First-principles data

When CuNi₃N in No. 221 is calculated with r2SCAN (remark: metallic, and in good metals electrons carry most of the heat), the bulk over shear modulus is 2.71, the longitudinal sound speed is 6.28 km/s, the transverse sound speed is 3.12 km/s, the mean sound speed is 3.50 km/s, the Debye temperature is 481 K and the minimum lattice thermal conductivity is 1.5 W/(m K).
When potassium dichloroiodate(I) in No. 14 is calculated with r2SCAN+rVV10, the distance to the next valence band is 0.00 eV.
We ran r2SCAN+rVV10 on TaTiTe₄ in No. 10 and found that its electrons per atom (filled shells, Ti 3d) is 2.9, its band centre from the Fermi level (filled shells, Ti 3d) is -2.33 eV, its electrons per atom (filled shells, Ta 5d) is 4.0, its band centre from the Fermi level (filled shells, Ta 5d) is -2.95 eV, its electrons per atom (filled shells, Te 5s) is 1.8 and its band centre from the Fermi level (filled shells, Te 5s) is -11.49 eV.
We ran HSE06 on DyTb₂K₃Se₆ in No. 12 (remark: 4f levels left out) and found that its calculated band gap is 2.7 eV.
When ScZnCsTe₂Se in No. 63 is calculated with r2SCAN+rVV10, the energy above hull is 16 meV/atom, the cohesive energy is 3.71 eV/atom, the density is 5.16 g/cm³ and the formation energy with spin-orbit coupling is -1.307 eV/atom.
We ran r2SCAN on Mg₆LaSr in No. 38 and found that its formation energy is 0.0 eV/atom.
We ran r2SCAN on Rh₂SiSb in No. 26 and found that its volume is 17 Å³/atom.
We ran r2SCAN on AuRhTi₂ in No. 123 and found that its mean Bader charge (Ti) is 1.32 e, its mean Bader charge (Rh) is -1.12 e and its mean Bader charge (Au) is -1.52 e.
We ran r2SCAN+U on CrIn₂ZnO₆ in No. 1 and found that its volume is 11 Å³/atom.
We ran r2SCAN on Rh₆CoV₂ in No. 69 and found that its resistivity times mean free path along worst axis is 12.3 ×10⁻¹⁶ Ω m² and its spin polarisation of current is -12 %.
We ran r2SCAN on MgY₂La₃ in No. 123 and found that its plasma frequency is 2.70 eV, its rms Fermi velocity is 3.49 ×10⁵ m/s, its resistivity times mean free path is 24.6 ×10⁻¹⁶ Ω m², its lowest plasma frequency is 1.39 eV, its highest plasma frequency is 3.16 eV and its resistivity times mean free path along best axis is 18.6 ×10⁻¹⁶ Ω m².
When YAu3 in P63/mmc is calculated with r2SCAN, the absorption of a small sphere in water (400 to 700 nm) is 29 μm²/μm³ and the absorption of a small sphere in water (700 to 1350 nm) is 3.5 μm²/μm³.
We ran r2SCAN on Zn2SnGeAs4 in I-4 and found that its mean Bader basin volume (Zn) is 16.1 Å³, its mean Bader basin volume (Sn) is 24.5 Å³, its mean Bader basin volume (Ge) is 19.5 Å³ and its mean Bader basin volume (As) is 28.7 Å³.
We ran r2SCAN+U on mullite-type Fe₄Bi₂O₉ and found that its shear modulus is 45.3 GPa, its Young's modulus is 116 GPa, its Poisson ratio is 0.28, its density is 6.35 g/cm³, its hydrostatic bulk modulus is 87.0 GPa and its universal anisotropy index is 0.53. Measurements on it find a density of 6.51 g/cm³ (orthorhombic, ceramic) and a bulk modulus of 74 GPa (X-ray diffraction in a diamond anvil cell).
We ran r2SCAN on Eu-151 Mossbauer data on LuEu₂S₃ in No. 164 and found that its isomer shift against EuF3 (Eu) is -10.5 mm/s, its quadrupole coupling (Eu) is -2.59 mm/s, its field gradient Vzz (Eu) is -2.06 ×10²¹ V/m² and its field gradient's asymmetry (Eu) is 0.00.
When Tl₃Tb₅ in No. 140 is calculated with r2SCAN (remark: 4f levels left out), the states at Fermi level with spin-orbit coupling is 0.53 per eV per atom.
When AgZn2MnS4 in I-42m is calculated with r2SCAN, the wavelength (dip in reflectance) is 750 nm and the reflectance (dip in reflectance) is 5 %.
We ran r2SCAN on Zn₁₇Er₂ in No. 166 and found that its nearest neighbours (Zn–Zn) is 2.50 Å and its nearest neighbours (Er–Zn) is 3.04 Å.
When Cs2KCdF6 in Fm-3m is calculated with HSE06, the calculated least direct gap is 0.44 eV.
When L12 Pd₃Pu is calculated with r2SCAN, the density is 13.2 g/cm³.
When InPtRhMg in No. 216 is calculated with r2SCAN, the volume is 16 Å³/atom.
When Cr2NiRu in P4/mmm is calculated with r2SCAN, the quadrupole coupling size (Ni) is 2.68 MHz, the highest NQR line (Ni) is 1.34 MHz, the field gradient Vzz (Ru) is 2.32 ×10²¹ V/m², the field gradient's asymmetry (Ru) is 0.00, the quadrupole coupling size (Ru) is 25.9 MHz and the highest NQR line (Ru) is 7.76 MHz.
We ran r2SCAN+rVV10 on GaTeSe2 in P1 and found that its bulk over shear modulus is 1.64, its longitudinal sound speed is 2.85 km/s, its transverse sound speed is 1.65 km/s, its mean sound speed is 1.83 km/s, its Debye temperature is 176 K and its minimum lattice thermal conductivity is 0.36 W/(m K).
When CsCl-type SmCd in Pm-3m is calculated with r2SCAN, the states at the Fermi level is 0.95 per eV per atom.
We ran r2SCAN+U+rVV10 on ScCo₂KCl₈ in No. 12 and found that its volume is 26 Å³/atom.
We ran r2SCAN on NbRb₂Te₃O₁₂ in No. 166 and found that its nearest neighbours (Te–O) is 1.93 Å, its nearest neighbours (Nb–O) is 1.98 Å and its nearest neighbours (Rb–O) is 3.15 Å.
When Co₂La₂Te in No. 194 is calculated with r2SCAN, the volume is 26 Å³/atom.
We ran r2SCAN+rVV10 on UInTl₂Te₄ in No. 10 and found that its plasma frequency is 1.48 eV, its rms Fermi velocity is 3.13 ×10⁵ m/s, its resistivity times mean free path is 81.3 ×10⁻¹⁶ Ω m², its lowest plasma frequency is 0.67 eV, its highest plasma frequency is 2.05 eV and its resistivity times mean free path along best axis is 43.8 ×10⁻¹⁶ Ω m².
We ran r2SCAN on Ga₁₀AgLa₂ in No. 139 and found that its nearest neighbours (Ga–Ga) is 2.45 Å, its nearest neighbours (Ag–Ga) is 2.63 Å and its nearest neighbours (La–Ga) is 3.32 Å.
We ran r2SCAN on ScCu4 in I4/m and found that its formation energy is -0.2 eV/atom.
When NaRb₂BP₂ in No. 12 is calculated with r2SCAN+rVV10, the mean electron effective mass is 0.97 m_e.
When Pt₅RuTi₂ in No. 55 is calculated with r2SCAN, the permittivity at 633 nm (ε1) is 16 and the permittivity at 633 nm (ε2) is 39.